EAM (force field) predicts that PdAuPb4 (I422) (+2.4% biaxial strain in the (001) plane) (remark: doubtful: it relaxed to a cell whose proportions differ from the given one's by over 8%) has a strain energy of 5.311 meV/atom and a mean in-plane normal stress in the tension-positive convention of 1.376 GPa.
PET-MAD-S 1.6 (machine-learned potential) gives HgZnTe₂ (R3m) (same cell size and shape as CdZnTe₂) (remark: without LO-TO splitting) a highest optical phonon frequency at Γ of 174 cm^-1.
GW (G0W0 from PBE) predicts that half-Heusler ScNiBi (F4̄3m) has a calculated band-gap energy of 0.50 eV.
PBEsol predicts that BaSrZr₂O₆ (R3m) (biaxial ε∥ = +0.75%, (0001) plane) has an out-of-plane strain ε⊥ for the (0001) orientation of -0.632 %.
SevenNet-0 (machine-learned potential) predicts that fluorite-type CoSi2 (Fm-3m) (+3% biaxial strain in the (001) plane) has a strain energy of 3.949 meV/atom and a mean in-plane normal stress in the tension-positive convention of 2.356 GPa.
PET-OMat-S (machine-learned potential) gives Bi3SbSeTe5 (Cm) a volume of 36.0 Å³ per atom.
PBEsol gives GePbCSn (Pmm2) a volume of 23.1 Å³ per atom.
PBE predicts that Mg₂GaAl₃O₈ (C2/m) (biaxial ε∥ = -2.4%, (100) plane) has a longest Ga bond length in the first coordination shell of 2.007 Å and an out-of-plane strain ε⊥ for the (100) orientation of 2.151 %.
r2SCAN gives SrAl2B2S7 (R32) a mass density of 2.005 g cm⁻³, an average distance from each atom to its closest neighbor of 1.992 Å, an a of 6.003 Å, a c-axis length of 30.86 Å and a mean distance between the S site and its first-shell neighbors of 1.894 Å.
PBE predicts that Mn₃Co (P4/mmm) (biaxial ε∥ = +1%, (001) plane) (remark: doubtful) has a volume of 11.8 Å³ per atom.
PBE+U gives Ni4PbO8 (R-3m) a maximum local spin moment of 1.590 μB.
MACE-MPA-0 (machine-learned potential) predicts that Hg₃S₂Se (Cm) has a polycrystalline shear modulus in the Voigt-Reuss-Hill approximation of 13.71 GPa, an E_VRH of 37.33 GPa, a maximum zone-centre vibrational frequency of the computational cell of 245.5 cm^-1 and a total energy with respect to the Imm2-ordered phase of 2.069 meV/atom.
PBE predicts that FeCo₂Ni (P4/mmm) (remark: doubtful) has an electronic density of states near the Fermi level (within about 0.2 eV) of 0.903 states/eV per atom and a mean Fermi velocity ⟨vF⟩ of 3.175 10⁵ m/s.
PBEsol predicts that TlInS₂-III (P6₃/mmc) (biaxial ε∥ = +2%, (112̄0) plane) has a calculated band-gap energy of 0.24 eV. As measured, unstrained TlInS2 (monoclinic layered, C2/c) has a band gap of 2.23 eV (300 K, optical measurements).
PBE gives HfSiO₄ (I4₁md) a calculated band-gap energy of 3.42 eV. As measured, HfSiO4 (amorphous) has a band gap of 6.0 eV.
LDA gives Ag₂CuSn (P2₁/m) a minimum first-shell distance around Ag of 2.673 Å and a longest Ag bond length in the first coordination shell of 3.178 Å.
PBE predicts that Li₂OsFeN₆ (R3̄) has a volume of 9.6 Å³ per atom.
HSE06@PBE predicts that In₃AlP₂As₂ (Cm) (biaxial ε∥ = -1%, (001) plane) has a calculated lowest direct band-gap energy E_dir of 1.384 eV.
PBEsol predicts that BaS₂ (I4/mmm) (remark: doubtful) has a static dielectric constant ε0 of 15.0.
optB88-vdW gives InTaAs₂Cl₂ (Pm) (biaxial ε∥ = -1.6%, (001) plane) a strain energy of 2.403 meV/atom and a mean in-plane normal stress in the tension-positive convention of -0.923 GPa.
rev-vdW-DF2 gives cubic perovskite KNbO₃ (under uniaxial strain of -1.6% in the [111] direction) a volume of 12.9 Å³ per atom. In experiments on unstrained KNbO3 (P4mm), the volume is 12.98 Å³/atom (diffraction).
MACE-MPA-0 (machine-learned potential) predicts that RuNiCuAl (P4mm) has a bulk modulus B0 of 180 GPa.
PET-OMAD-S (machine-learned potential) gives K₂Sr₃La₂O₇ (Immm) (+2.4% [100] uniaxial strain, lateral dimensions fixed) a strain energy of 4.300 meV/atom and a uniaxial stress (tension positive) of 2.949 GPa.
r2SCAN predicts that InGaTe2 (P4/mmm) (remark: without LO-TO splitting) has a highest optical phonon frequency at Γ of 118 cm^-1.